Computed values

Formula & Symmetry & System & Method & Remark & Result & experiment \\
\hline
ordered CoS$_{0.5}$Se$_{0.5}$ & No. 115 & - & PBEsol & - & DOS within ~0.4 eV of E$_F$ 1.013 states/eV per atom & - \\
Pb4SnS5 & I4/mmm & - & HSE06 & - & calculated min. direct gap 0.495 eV & - \\
In$_3$Bi & No. 225 & - & PW91 & - & DOS within ~0.2 eV of E$_F$ 0.541 states/eV per atom & - \\
SnWO$_5$ & No. 6 & (001)-plane biaxial strain: +0.5% & PBEsol & doubtful & harmonic average of the effective mass of holes over crystal directions 2.117 m_e & - \\
TiW3Si8 & Immm & - & PBEsol & doubtful: the average over energy may be far from the value at the Fermi level itself, and can even change the other way & DOS within ~0.4 eV of E$_F$ 0.256 states/eV per atom & - \\
SnGe$_2$C$_3$ & No. 9 & P1-type ordering & PBEsol & - & calculated bandgap energy 1.34 eV & - \\
ordered Hf$_{0.5}$Zr$_{0.5}$S$_2$ & - & atomically thin sheet, +3% in-plane biaxial strain & WC & doubtful & CBM effective mass 0.62 m_e & - \\
SrZn$_2$Sb$_2$ & No. 164 & - & PBE & - & average volume per atom 28.0 Å^3/atom & volume = 27.06 Å³/atom (diffraction) \\
TaNbS$_5$ & No. 6 & - & PBE & - & formation energy per atom -0.61 eV per atom & - \\
CaPbHf2O6 & Pmm2 & - & PBEsol & doubtful & CBM effective mass 0.88 m_e & - \\
KBe$_2$BO$_3$F$_2$ & No. 155 & at a pressure of 20 GPa & PBEsol & - & harmonic average of the effective mass of holes over crystal directions 2.070 m_e & - \\
Re$_3$Bi$_2$S$_3$ & No. 189 & - & PET-OMAD-S (machine-learned potential) & - & elastic constant C$_{44}$ 53.77 GPa & - \\
tetragonal IrO$_{7}$Sr$_{3}$Zr & I4mm & - & PBEsol & doubtful & net magnetic moment μ 0.04 μ_B/atom & - \\
Ga4HfO8 & C2/m & - & GFN1-xTB (tight binding) & without LO-TO splitting & maximum zone-center phonon frequency (no LO-TO splitting) 653 cm⁻¹ & - \\
RuCo & No. 65 & - & PBE & - & net magnetic moment μ 1.17 μ_B/atom & - \\
GaAl$_2$PAs$_2$ & No. 8 & - & GFN1-xTB (tight binding) & - & VRH shear modulus G 32.47 GPa; Young's modulus E in the Hill approximation 83.58 GPa; Hill-averaged Poisson ratio 0.287; H$_V$ (empirical estimate) 4.904 GPa; longitudinal sound speed in the polycrystalline material 5.335 km/s; transverse wave speed c$_T$ in a polycrystalline solid 2.917 km/s & - \\